Simulation summary

* hexagonal WMoS2Se2 [P-6m2, #187]: PBE+D3(BJ) lattice constant a 3.214 Å, lattice constant c 12.41 Å, density 7.505 g/cm³, mean distance to the nearest neighbour 2.469 Å, shortest distance from W to its first shell of neighbours 2.525 Å, longest distance from W to its first shell of neighbours 2.525 Å
* Mg2SiSe6S, freestanding sheet: GGA-PBE lattice constant a 6.773 Å, mean distance to the nearest neighbour 2.407 Å, height between the outermost atoms 3.596 Å
* orthorhombic sodium nickel fluoride (NaNi5F12) [Cmmm, #65]: PBE+U lattice constant a 6.622 Å, lattice constant b 6.777 Å, lattice constant c 9.393 Å
* BiGaSe2Te [P3m1], at 1 GPa: r2SCAN+D3(BJ) lattice constant a 3.996 Å, lattice constant c 28.53 Å, density 7.122 g/cm³, mean distance to the nearest neighbour 2.790 Å, shortest distance from Ga to its first shell of neighbours 2.575 Å, longest distance from Ga to its first shell of neighbours 2.878 Å
* rhombohedral lanthanum cadmium molybdenum oxide (La2CdMoO6) [R-3, #148], (0001)-plane biaxial strain: -3%: GGA-PBEsol lattice constant a 5.740 Å, lattice constant c 14.02 Å, density 7.251 g/cm³, mean distance to the nearest neighbour 2.080 Å, shortest distance from La to its first shell of neighbours 2.305 Å, longest distance from La to its first shell of neighbours 2.305 Å
* rhombohedral aluminum hafnium zirconium carbide (Al4HfZrC5) [R3m, #160], (0001)-plane biaxial strain: -2%: r²SCAN lattice constant a 3.261 Å, lattice constant c 41.22 Å, density 5.744 g/cm³, mean distance to the nearest neighbour 2.060 Å, shortest distance from C to its first shell of neighbours 1.913 Å, longest distance from C to its first shell of neighbours 2.356 Å
* MgCo6P4 [P-6m2]: r²SCAN lattice constant a 6.501 Å, lattice constant c 3.337 Å, density 6.824 g/cm³, mean distance to the nearest neighbour 2.252 Å; vs experiment: a = 6.609, c = 3.38 Å (diffraction)
* YScAlN3 [P3m1], +2.4% uniaxial strain along [1-100]: DFT-LDA lattice constant a 3.207 Å, lattice constant c 7.627 Å, density 5.041 g/cm³, mean distance to the nearest neighbour 2.181 Å, shortest distance from Y to its first shell of neighbours 2.326 Å, longest distance from Y to its first shell of neighbours 2.351 Å
* trigonal BeZnSeTe [P3m1, #156], (0001)-plane biaxial strain: +0.75%: GGA-PBE lattice constant a 4.053 Å, lattice constant c 6.594 Å, density 4.974 g/cm³, mean distance to the nearest neighbour 2.366 Å, shortest distance from Be to its first shell of neighbours 2.244 Å, longest distance from Be to its first shell of neighbours 2.481 Å
* monoclinic NbWN2Cl2 [Cm, #8]: PBE+D3(BJ) lattice constant a 11.16 Å, lattice constant b 3.077 Å, lattice constant c 5.334 Å, density 6.897 g/cm³, mean distance to the nearest neighbour 2.183 Å, β of the conventional cell 98.94 °
* monoclinic sodium iron oxide (NaFeO2) [C2/m, #12], (100)-plane biaxial strain: +2.4%: GGA-PBE lattice constant a 5.315 Å, lattice constant b 3.097 Å, lattice constant c 5.803 Å, density 4.091 g/cm³, mean distance to the nearest neighbour 2.160 Å, shortest distance from Na to its first shell of neighbours 2.408 Å; vs experiment: unstrained NaFeO2 (phase not stated): density 4.05 g/cm³
* SrZrSe3 [P63/mmc], at 1 GPa: r²SCAN lattice constant a 7.040 Å, lattice constant c 6.356 Å, density 5.061 g/cm³, mean distance to the nearest neighbour 2.838 Å, shortest distance from Zr to its first shell of neighbours 2.667 Å, longest distance from Zr to its first shell of neighbours 2.667 Å